Simulation summary

Formula & Symmetry & System & experiment & Functional & Result \\
\hline
ordered MnGe0.5Si0.5 & P2_1 & (1 0 1)-oriented surface & - & r2SCAN & surface energy 1.30 J/m² \\
Al1 O3 Rh1 & R3m & temperature: 300 & - & r2SCAN & lattice thermal conductivity along c at 300 K by the Boltzmann equation in r2SCAN 47.54 W/(m K) \\
O8 Ti3 W1 & P2/m & - & - & r2SCAN+U & density 5.87 g/cm³ \\
Al10 F36 Mg1 Ni1 Tl2 & P-1 & temperature: 300 & - & Boltzmann equation in the hybrid HSE06 & mean width of the phonons, as a share of their frequency, at 300 K by the Boltzmann equation in HSE06 2.39 %; share of the lattice thermal conductivity that is tunnelling between modes at 300 K by the Boltzmann equation in HSE06 44.19 % \\
Ga1 Li1 Pt1 & P-3m1 & - & - & PBEsol & volume 13.8 Å³ per atom \\
In1 Ni4 O14 Tl3 & R-3m & temperature: 900, bands: hse06, carriers: electrons, doping: 19 & - & AMSET without the carriers' screening of phonons (r2SCAN's bands fitted to HSE06's, with spin-orbit coupling) & mobility of electrons at 900 K by AMSET 1 cm²/(V s); mobility of electrons at 900 K by AMSET along the second-best axis 1 cm²/(V s); share of polar phonons in the pure crystal's scattering of electrons at 900 K 89 %; rate at which polar phonons scatter electrons in the pure crystal at 900 K 378.3 per ps; mobility with 10¹⁹ electrons per cm³ at 900 K by AMSET 1 cm²/(V s); conductivity with 10¹⁹ electrons per cm³ at 900 K by AMSET 1 S/cm \\
ordered Mg0.8Zn0.2S & R3m & temperature: 300, grain: 20 & - & r2SCAN & lattice thermal conductivity in its best direction at 300 K by the Boltzmann equation in r2SCAN 19.51 W/(m K); mean lattice thermal conductivity with one isotope of each element at 300 K by the Boltzmann equation in r2SCAN 17.04 W/(m K); share of the heat-carrying phonons' scattering that is by four-phonon collisions at 300 K by the Boltzmann equation in r2SCAN 9.9 %; free path beyond which half of the heat is carried at 300 K by the Boltzmann equation in r2SCAN 56.1 nm; lattice thermal conductivity along a at 300 K by the Boltzmann equation in r2SCAN 19.51 W/(m K); lattice thermal conductivity along b at 300 K by the Boltzmann equation in r2SCAN 19.51 W/(m K) \\
BaLaTi2O5N & P1 & (010) surface & - & r2SCAN & surface energy 1.26 J/m² \\
Rh2O3(II) & - & - & - & TASK & computed excess of the least direct gap over the band gap in TASK 0.00 eV \\
Pb7Ti4Sn3O21 & R3 & - & - & r2SCAN with the gap of HSE06, with independent particles & film's extinction coefficient k at 633 nm 0.00; film's refractive index n at 633 nm 2.47 \\
B1 C11 Li2 & Pmm2 & - & - & r2SCAN & volume 8.8 Å³ per atom \\
Au1 Gd1 O3 & Pnma & - & - & HSE06, on the structure from r2SCAN, of the electrons alone, at long wavelengths & birefringence in HSE06 0.271; refractive index in HSE06 2.268 \\
monoclinic GaAlO3 & C2/m & - & - & r2SCAN & electrons' distance to the next band at their edge 2.31 eV; holes' least distance to the next band, among the states near their edge 0.32 eV; hole mass in the lightest direction 2.16 mₑ; hole mass in the heaviest direction 6.71 mₑ; distance from the holes' edge to the other spin's 0.00 eV; holes' distance to the next band at their edge 0.68 eV \\
Co7 Ni1 Si16 & Fm-3m & - & - & r2SCAN & bulk modulus 196 GPa \\
InSbTe3 & Pnma & (001) surface & - & r2SCAN+rVV10 & ionization energy 5.10 eV \\
Si3 Tc4 V1 & I4/mcm & - & - & r2SCAN & bulk modulus 270 GPa \\
As2 Bi8 Si44 W23 & C2/m & - & - & r2SCAN & density 9.81 g/cm³; energy above competing phases 39 meV/atom; cohesive energy 5.59 eV/atom; states at Fermi level 0.10 per eV per atom \\
monoclinic WO3 & P2_1/c & - & - & r2SCAN+U & magnetic moment 0.00 μB per atom \\
Cs1 O4 Re1 & P2_13 & - & Cs1 O4 Re1 (Pnma): formation enthalpy -1076 kJ/mol (298 K) & PBE0 & formation energy -1.88 eV per atom \\
O1 Zn1 & F-43m & temperature: 300 & O1 Zn1 (P63mc): thermal conductivity 54 W/(m K) (300 K, handbook value) & Boltzmann equation in the hybrid HSE06 & mean lattice thermal conductivity at 300 K by the Boltzmann equation in HSE06 59.64 W/(m K); lattice thermal conductivity in its worst direction at 300 K by the Boltzmann equation in HSE06 59.64 W/(m K); ratio of the best direction's lattice thermal conductivity to the worst's at 300 K by the Boltzmann equation in HSE06 1.00; mean width of the phonons, as a share of their frequency, at 300 K by the Boltzmann equation in HSE06 0.82 %; share of the lattice thermal conductivity that is tunnelling between modes at 300 K by the Boltzmann equation in HSE06 0.66 % \\
Ge1 Os1 S4 Sn2 & P1 & - & - & r2SCAN & density 6.05 g/cm³; cohesive energy 4.15 eV/atom \\
K2FeO3 & Cmcm & - & - & r2SCAN+U & formation energy -1.60 eV per atom \\
N1 O3 S4 Ta1 Zr3 & C2/m & - & - & r2SCAN & formation energy -2.32 eV per atom \\
Ca1 O11 V4 & C2/m & - & - & DD-r2SCANH & computed band gap 4.94 eV \\
Fe2 Pd1 Pt1 & P4/mmm & (1 0 0)-oriented surface & - & r2SCAN & surface energy 2.13 J/m² \\
ZrV & Pm-3m & - & - & r2SCAN & volume 19.6 Å³ per atom \\
Nb1 O4 V1 & I4_1md & - & - & r2SCAN & largest atomic moment 1.47 μB; magnetisation 0.35 T; lead of parallel spins over the best other order 8 meV per magnetic atom \\
TlNi3ScHf3Te8 & Cm & temperature: 300 & - & HSE06 & lattice thermal conductivity in its best direction at 300 K by the Boltzmann equation in HSE06 0.99 W/(m K); mean lattice thermal conductivity with one isotope of each element at 300 K by the Boltzmann equation in HSE06 0.69 W/(m K); share of the heat-carrying phonons' scattering that is by four-phonon collisions at 300 K by the Boltzmann equation in HSE06 18.4 %; free path beyond which half of the heat is carried at 300 K by the Boltzmann equation in HSE06 11.0 nm; lattice thermal conductivity along a at 300 K by the Boltzmann equation in HSE06 0.99 W/(m K); lattice thermal conductivity along b at 300 K by the Boltzmann equation in HSE06 0.96 W/(m K) \\
Hg2CdZnS4 & I-42m & temperature: 300 & - & r2SCAN+rVV10 & lattice thermal conductivity in its best direction at 300 K by the Boltzmann equation in r2SCAN 1.25 W/(m K); mean lattice thermal conductivity with one isotope of each element at 300 K by the Boltzmann equation in r2SCAN 1.07 W/(m K); share of the heat-carrying phonons' scattering that is by four-phonon collisions in r2SCAN with dispersion forces at 300 K 39 %; free path beyond which half of the heat is carried at 300 K by the Boltzmann equation in r2SCAN 6.8 nm; lattice thermal conductivity along a at 300 K by the Boltzmann equation in r2SCAN 1.25 W/(m K); lattice thermal conductivity along b at 300 K by the Boltzmann equation in r2SCAN 1.25 W/(m K) \\
O44 Sn23 & C2/m & - & - & r2SCAN & computed Kane energy of the transition across the least direct gap 0.22 eV \\
N2 O1 Sr1 W1 & Cc & - & - & HSE06 with spin-orbit coupling & band gap with spin-orbit coupling in HSE06 1.57 eV; spin splitting at the valence edge in HSE06 0.000 meV; linear coefficient of the valence edge's spin splitting in HSE06 0.04 eV Å; share of Rashba's pattern in the valence edge's spins in HSE06 0.00 %; spin splitting at the conduction edge in HSE06 302 meV; valley splitting of the valence edge in HSE06 0.000 meV \\
CsSb2I7 & Fmm2 & - & - & r2SCAN+rVV10 & density 4.76 g/cm³; energy above competing phases 65 meV/atom; cohesive energy 2.24 eV/atom \\